MgSn4Te5 [R-3m, no. 166] was studied in r²SCAN+rVV10, where its density of states at the Fermi level with spin-orbit coupling equals 0.007 per eV per atom.
Within r2SCAN, BiAlTeO6 [P-31c] is found to have an average volume of bismuth atoms by Bader partitioning of 17.8 Å³, an average volume of aluminum atoms by Bader partitioning of 3.2 Å³, an average volume of tellurium atoms by Bader partitioning of 8.4 Å³ and an average volume of oxygen atoms by Bader partitioning of 13.8 Å³.
Within r2SCAN, IrPd3 [I4/mmm, no. 139] is found to have a plasma frequency ωp of 5.32 eV, a √⟨v_F²⟩ of 3.41 ×10⁵ m/s, a bulk resistivity × electron mean free path of 6.99 ×10⁻¹⁶ Ω m², a min. plasma freq. of 3.92 eV, a largest principal plasma frequency of 5.89 eV and a ρ × λ (best axis) of 6.06 ×10⁻¹⁶ Ω m².
Within r2SCAN, Y2Cu3Al9 [C2/c, no. 15] is found to have a plasma frequency ωp of 2.60 eV, a √⟨v_F²⟩ of 3.54 ×10⁵ m/s, a bulk resistivity × electron mean free path of 28.1 ×10⁻¹⁶ Ω m², a min. plasma freq. of 2.39 eV, a largest principal plasma frequency of 2.82 eV and a ρ × λ (best axis) of 24.5 ×10⁻¹⁶ Ω m².
RbCuThTe3 [Cmcm, no. 63] was studied in r²SCAN+rVV10, where its electron density-of-states effective mass equals 0.86 m_0, its electron effective density of states (Nc) at 300 K equals 2e+19 per cm³, its spacing of the two lowest CBs equals 0.16 eV, its effective mass of holes equals 0.75 m_0, its hole DOS mass mdh equals 1.2 m_0 and its effective density of states in the valence band at 300 K equals 3.2e+19 per cm³.
Within r2SCAN, Ca5Ag4Al [P4/mmm, no. 123] is found to have an ε1 at 633 nm of -7.5 and an imaginary part of the relative permittivity at 633 nm of 7.6.
Within HSE06, C26H24Br2CuN4O8 [P-1] is found to have a calculated VBM–CBM gap of 3.64 eV.
Sr2RhCu3 [Fmmm, no. 69] was studied in r2SCAN, where its average partial charge on strontium by Bader partitioning equals 1.36 e, its average partial charge on rhodium by Bader partitioning equals -1.14 e and its average partial charge on copper by Bader partitioning equals -0.52 e.
Tl3Y(BO3)2 [P-3m1] was studied in r2SCAN, where its electron density-of-states effective mass equals 4.1 m_0, its electron effective density of states (Nc) at 300 K equals 2.1e+20 per cm³, its spacing of the two lowest CBs equals 0.03 eV, its effective mass of holes equals 2.8 m_0, its hole DOS mass mdh equals 4.6 m_0 and its effective density of states in the valence band at 300 K equals 2.5e+20 per cm³.
Within r²SCAN+rVV10, Ba8N2S [C2/m] (remark: metallic, and in good metals electrons carry most of the heat) is found to have a K/μ of 2.29, a vl of 2.01 km/s, a vt of 1.05 km/s, an average elastic wave velocity vm of 1.18 km/s, a Debye temperature TD of 94 K and a κ_min of 0.17 W/(m K).
iron vanadate-II was studied in r²SCAN+U, where its band gap pressure coefficient equals -2.8 meV/GPa, its calculated volumetric deformation potential of the energy gap equals 0.27 eV, its calculated V(∂Eg^dir/∂V) equals 0.27 eV, its d ln M/d ln V equals 0.07 and its bulk modulus under hydrostatic loading equals 94.8 GPa. Experimentally, FeVO4 (P2/c) has a bulk modulus of 174 GPa (high-pressure powder XRD).
Na2TlSbBr6 [R3, no. 146] was studied in r²SCAN+rVV10 shifted to the HSE06 gap, where its long-wavelength refractive index equals 2.09, its optical permittivity ε_opt equals 4.35, its index of refraction at 589 nm equals 2.22, its long-wavelength refractive-index anisotropy equals 0.002, its optical birefringence at 589 nm equals 0.005 and its Abbe number (νd) equals 10.
Within r²SCAN+SOC, BaAl4As2O12 [I4/m, no. 87] is found to have an Eg (r2SCAN+SOC) of 4.72 eV.
Within r²SCAN+U, Na2CrCl4 [P21/c, no. 14] is found to have an average volume of sodium atoms by Bader partitioning of 9.6 Å³, an average volume of chromium atoms by Bader partitioning of 12.1 Å³ and an average volume of chlorine atoms by Bader partitioning of 31.1 Å³.
Within r²SCAN+rVV10, K2ScGaBr6 [R-3] is found to have a minimum Sc–Br interatomic distance of 2.65 Å, a minimum Ga–Br interatomic distance of 3.02 Å and a minimum K–Br interatomic distance of 3.26 Å.
Within r2SCAN, YCoZn [Pnma, no. 62] is found to have a minimum Co–Zn interatomic distance of 2.51 Å and a minimum Y–Co interatomic distance of 2.86 Å.
Within r²SCAN+rVV10, Rb2MoO2S2 [C2/c, no. 15] is found to have an electric field gradient Vzz at Rb of 2.74 ×10²¹ V/m², an asymmetry parameter η of the Rb EFG tensor of 0.72, an abs(CQ) for Rb of 8.86 MHz, a highest nuclear quadrupole resonance frequency of rubidium of 4.79 MHz, an electric field gradient Vzz at Mo of -3.70 ×10²¹ V/m² and an asymmetry parameter η of the Mo EFG tensor of 0.99.
Within r²SCAN+U, RbNa2MoF6 [Pnnm, no. 58] is found to have an average spin moment per Mo atom including induced moments of 3 μ_B.
manganese borohydride [I41/acd, no. 142] was studied in r2SCAN, where its volume per atom equals 8.0 Å³/atom. Experiment gives it a volume of 8.51 Å³/atom (295 K, diffraction).
1T-Sc2CCl2 was studied in r²SCAN+rVV10, where its hole effective mass in the ab plane equals 1.3 m_0 and its hole effective mass along the c axis equals 45 m_0.
Cs2TiTeSe2 [Cmcm] was studied in r2SCAN, where its electronic band gap at the r2SCAN level without SOC equals 1.16 eV.
Fr2MnV2O6Br2 [Cmm2] was studied in HSE06, where its largest sphere-integrated Mn moment magnitude equals 4.08 μ_B.
Within r²SCAN+rVV10, La4Bi2SbP [P2/m, no. 10] is found to have a P 3p PDOS at EF (states/eV/P atom) of 0.042.
GaSnIrS2 [Cm] was studied in r2SCAN, where its minimum Ga–S interatomic distance equals 2.34 Å, its minimum Ga–Ir interatomic distance equals 2.40 Å, its minimum Ir–S interatomic distance equals 2.45 Å and its minimum Sn–S interatomic distance equals 2.52 Å.